Calculated properties

trigonal Bi5SbTe6 [P3m1], +1.5% isotropic strain within the (0001) plane; PBE+D3(BJ); strain energy: 2.814 meV/atom; half-trace of the in-plane stress tensor (compression negative): 0.913 GPa
trigonal Hg7MgO8 [P3m1]; HSE03; calculated bandgap: 0.00 eV
SrMgOS [R3m]; PET-MAD-S 1.6 (machine-learned potential); average volume per atom: 17.7 A^3/atom
Pb3ZrHfSnO9 [Pm], +1% uniaxial strain along [100]; DFT-PBEsol (remark: doubtful); electron effective mass: 0.38 mₑ
Sn7Ge3Si2 [P3m1]; TPSS; calculated bandgap: 0.00 eV
BaSc2HfO6 [P4/mmm]; DFT-PBEsol; formation enthalpy: -2.95 eV per atom
rhombohedral O11SrV4 [R-3m]; PBE+U; magnetic moment per atom: 0.00 Bohr magnetons per atom
cubic FeNdS3 [Pm-3m]; DFT-PBEsol; formation enthalpy: -1.01 eV per atom
hexagonal MnN4Sc2Si [P-6m2]; PW91; magnetic moment per atom: 0.53 Bohr magnetons per atom
hexagonal N2TiW [P-6m2], P-6m2 atomic arrangement with 25% mixed pairs; DFT-r2SCAN; average volume per atom: 10.0 A^3/atom
SbAgSn2Bi2 [P-6m2]; SCAN (remark: doubtful: it includes the strain energy of another functional's geometry); formation enthalpy: 0.24 eV per atom
rhombohedral BiKO2 [R-3m], under an applied pressure of 5 GPa; r²SCAN+D3(BJ); electron effective mass: 0.35 mₑ
beta-N4Si3 [P63/m]; DFT-HSE06; calculated bandgap: 5.71 eV; vs experiment: N4Si3 (amorphous): band gap = 5.0 eV (298 K)
monoclinic GeSi4Sn3 [P2], +1% uniaxial strain parallel to [010]; GFN1-xTB (tight binding); strain energy: 0.497 meV/atom; longitudinal stress in uniaxial tension (+) or compression (−): 0.513 GPa
SnSiGe2 [R3m], -0.8% uniaxial strain along [0001]; DFT-PBE; cell length a: 4.178 Å; c-axis lattice parameter: 20.37 Å; crystal density: 4.724 g/cm³; average nearest-neighbor distance ⟨dNN⟩: 2.484 Å; minimum first-shell distance around Ge: 2.405 Å; maximum distance from Ge to its first-shell neighbors: 2.674 Å
hexagonal CoGeMn [P63/mmc]; DFT (LDA); density of states within about 0.2 eV of the Fermi energy: 0.857 states/eV per atom; spin polarization near the Fermi level: -16.01 %; largest atomic spin magnetic moment: 2.229 μB; vs experiment: ordered moment = 2.4 μB (hexagonal Ni2In-type, for Mn, NMR)
CdZn3O4 [P3m1], -1.5% biaxial strain in the (0001) plane; DFT-PBE; average volume per atom: 13.2 A^3/atom
orthorhombic AlGa3Mn4 [Pmmm], with the lattice vectors of Ti4Ga3Al; DFT-PBEsol; magnetic moment per atom: 1.40 Bohr magnetons per atom
BaBi2Te4, sheet; PBEsol+SOC; IP: 5.51 eV
KLiMn3O6 [C2]; DFT-PBEsol (remark: doubtful: the run may have ended in a false, metastable or unconverged electronic or spin state); magnetic moment per atom: 0.45 Bohr magnetons per atom
cubic TeZn [F-43m], +3.6% isotropic strain within the (001) plane; DFT-r2SCAN; average volume per atom: 29.2 A^3/atom; vs experiment: unstrained TeZn (F-43m): volume = 28.22 Å³/atom (diffraction)
rhombohedral GaIn2LaO6 [R3]; MACE-MPA-0+D3(BJ) (machine-learned potential) (remark: without LO-TO splitting); highest phonon wavenumber at q = 0 (without LO–TO splitting): 609 1/cm
tetragonal LaNaOS [P4/nmm]; DFT-PBE; calculated bandgap: 3.14 eV
Rb2AgTaS4 [Fddd], on the lattice of Cs2AgTaS4; DFT-r2SCAN; mh* (harmonic average over directions): 1.762 mₑ